First-principles data

LAK predicts that CuInRbN2 in P-4m2 has a magnetic moment of 0.20 μ_B/atom. MACE-MPA-0 (machine-learned potential) gives Hf2SiN4 in Fd-3m (on the lattice of Ge2SiN4) a longitudinal sound speed in the polycrystalline material of 8.054 km/s, a S-wave velocity of the polycrystalline material of 3.661 km/s and a ΘD (elastic) of 578.2 K. PBEsol+SOC gives fcc Co a magnetic moment of 1.66 μ_B/atom. Measurements on it find a saturation moment per atom of 1.7 μB (fcc, bulk phase value). PBEsol predicts that Ge3Si3N8 in C2 (-3% (100) biaxial strain, out-of-plane dimension fixed) (remark: doubtful) has a hole eff. mass (directional harmonic avg.) of 1.253 m0 and an E_strained − E_unstrained of 31.03 meV/atom. PBEsol predicts that GaAl2BAs4 in P-42m (ε_biax = +1.2% in the (001) plane) has a unit cell dimension a of 5.509 Å, a c-axis lattice parameter of 5.427 Å, a ρ of 4.377 g/cm^3, an average nearest-neighbor distance of 2.270 Å, a minimum first-shell coordination distance d_min of B of 2.160 Å and a maximum first-shell B–neighbour separation r_max of 2.160 Å. r2SCAN+rVV10 gives TiSTe in P-3m1 (in the unit cell of MoSTe) a magnetic moment of 0.10 μ_B/atom. Stillinger-Weber (force field) gives ZnHgSSe in R3m a C44 of 25.20 GPa, a Poisson's ratio (Voigt–Reuss–Hill average) of 0.334, a longitudinal sound speed in the polycrystalline material of 3.942 km/s, a S-wave velocity of the polycrystalline material of 1.966 km/s and a ΘD (elastic) of 228.4 K. rev-vdW-DF2 predicts that beta-H2CoO2 (ε_biax = -1.6% in the (0001) plane) (remark: doubtful: the average over energy may be far from the value at the Fermi level itself, and can even change the other way) has an electronic DOS in a window of about ±0.2 eV centered on the Fermi energy of 0.833 states/eV per atom. LAK predicts that fluorite TiO2 in Fm-3m has a mean atomic volume of 9.4 Å³ per atom. As measured, TiO2 (P42/mnm) has a volume of 10.41 Å³/atom (diffraction). PBEsol predicts that Ti8CN3 in P2/m (at 3 GPa) has an electronic DOS in a window of about ±0.4 eV centered on the Fermi energy of 0.530 states/eV per atom. RPBE predicts that Ti4GaC2Bi in P-6m2 (+1.5% strain applied along the [0001] axis) has a mean atomic volume of 15.4 Å³ per atom. PBEsol predicts that PbZn5S3Se3 in P3m1 has an average electron effective mass of 0.84 m0. revPBE predicts that NiFe2 in P-3m1 (ε_biax = +0.75% in the (10-10) plane) has an electronic DOS in a window of about ±0.2 eV centered on the Fermi energy of 1.181 states/eV per atom, a ⟨vF⟩ of 2.722 10⁵ m/s, a spin polarisation near the Fermi level of -57.13 % and a maximum atom-resolved spin moment of 2.510 μ_B. r2SCAN+D3(BJ) gives InAlSe3 in R3c a calculated lowest direct band-gap energy E_dir of 0.685 eV. PBEsol gives zincblende InP in F-43m a calculated VBM–CBM gap of 0.33 eV. Experiment gives InP (F-43m) a band gap of 1.29 eV (298 K). r2SCAN+D3(BJ) gives β-Li2SO4 (-1.5% strain applied along the [010] axis) (remark: doubtful) a hole eff. mass (directional harmonic avg.) of 6.215 m0.